DFT results

Experiment gives VO2 (P42/mnm) at ambient pressure a volume of 9.77 Å³/atom (diffraction). According to LDA, rutile vanadium dioxide (P = 10 GPa) has an average volume per atom of 9.1 A^3/atom.

At the optPBE-vdW level, LaTi$_{2}$Ir$_{2}$ in Fmmm, no. 69 shows an average volume per atom of 20.4 A^3/atom.

According to PET-OMAD-S (machine-learned potential), KIrS$_{2}$ in P6$_{3}$/mmc, no. 194 has an elastic modulus C$_{44}$ of 32.93 GPa, a Poisson's ratio (Hill) of 0.278, a polycrystalline P-wave velocity of 4.379 km s⁻¹, a polycrystalline transverse sound velocity of 2.428 km s⁻¹ and a Debye temperature Θ$_{D}$ from the average sound velocity of 299.5 K.

At the PBEsol level, Cs2MoOCl5 in I4mm shows an electron band mass of 1.81 m_0.

Measurements on SiO2 (P3221) find a volume of 12.55 Å³/atom (diffraction). According to MACE-MPA-0 (machine-learned potential), silica in C2, no. 5 has an average volume per atom of 15.9 A^3/atom.

According to PBEsol, ZrNbW$_{4}$ in F$\bar{4}$3m, no. 216 (remark: without LO-TO splitting) has a maximum zone-center phonon frequency (no LO-TO splitting) of 285 1/cm.

According to r2SCAN, ScLaZnIn in F$\bar{4}$3m, no. 216 has an electron-phonon resistivity at 300 K of 60.1 μΩ-cm.

Experiment gives Sc2MgSe4 (Fd-3m) a band gap of 2.3 eV (powder, optical absorption). At the HSE06 level, Sc$_{2}$MgSe$_{4}$ in R3m, no. 160 shows a calculated direct band gap of 2.348 eV.

According to AM05, WVSi$_{2}$ in P4mm, no. 99 has a formation energy from the elements of -0.46 eV/atom.

At the r²SCAN+D3(BJ)-ATM level, HfTiSi$_{2}$S$_{8}$ in I$\bar{4}$m2, no. 119 shows an average volume per atom of 19.9 A^3/atom.

At the PBEsol level, Au3Cu2 in C2/m shows a DOS near E$_{F}$ (about ±0.4 eV) of 0.292 states/eV per atom.

According to r2SCAN, AgIn$_{2}$AsS$_{2}$ in I$\bar{4}$m2, no. 119 (P = 1 GPa) has an average volume per atom of 25.5 A^3/atom.